HSE06 run on barium iridium platinum oxide (BaIrPtO6) (P312), +1% biaxial strain in the (0001) plane finished: highest spin moment of any atom = 1.466 μ_B, E_strained − E_unstrained = 2.043 meV per atom, direction-averaged in-plane stress σ_ip (positive for tension) = 2.300 GPa
MS1 run on copper tin zinc oxide (CuSnZn2O4) (Pmm2) finished: highest spin moment of any atom = 0.696 μ_B
v2-sregTM run on Cd3Dy (I4/mmm), +2.4% uniaxial strain along [110] (remark: doubtful: the cells may differ in a second way, such as a distortion that only some of them made, so their differences needn't come from the stated change) finished: highest spin moment of any atom = 4.500 μ_B
r²SCAN run on chromium aluminum sulfide (CrAl2S4) (P-1) finished: highest spin moment of any atom = 3.424 μ_B
r²SCAN run on chromium gallium hafnium selenide (Cr3GaHfSe8) (R3m), spins up-up-down finished: highest spin moment of any atom = 2.837 μ_B, energy relative to the ferromagnetically initialized state = 35.77 meV per Cr atom
EV93 run on MnCdGe2As4 (I-4) finished: highest spin moment of any atom = 4.143 μ_B
r²SCAN run on intermetallic Y2FeAu (P4/mmm), +0.75% biaxial strain in the (001) plane (remark: doubtful) finished: highest spin moment of any atom = 2.698 μ_B, orbital moment m_orb of the most strongly magnetic element = 0.036 μ_B, E_strained − E_unstrained = 1.161 meV per atom, direction-averaged in-plane stress σ_ip (positive for tension) = 1.043 GPa
GGA-PBEsol run on V2Si2O7 (Fd-3m) finished: highest spin moment of any atom = 1.896 μ_B
PBEsol+SOC run on lithium chromium sulfide (LiCrS2) (P-3m1) (remark: not the ground state) finished: highest spin moment of any atom = 2.847 μ_B, maximum magnitude of the site-projected orbital moment = 0.019 μ_B [measured: ordered moment 2.26 μB (for Cr, by neutron scattering)]
MS1 run on GdNaS2 (R-3m) finished: highest spin moment of any atom = 6.837 μ_B
r2SCAN+rVV10 run on niobium tungsten vanadium oxide (Nb2WVO8) (Cmmm) (remark: not the ground state; doubtful: the result may have an error that comes from the set-up or the analysis) finished: highest spin moment of any atom = 1.743 μ_B
GGA-PBEsol run on strontium manganese tungsten oxide (Sr2MnWO6) (P21/c) (remark: not the ground state) finished: highest spin moment of any atom = 4.119 μ_B [measured: ordered moment 4.54 μB (for Mn, 2.4 K, neutron powder diffraction)]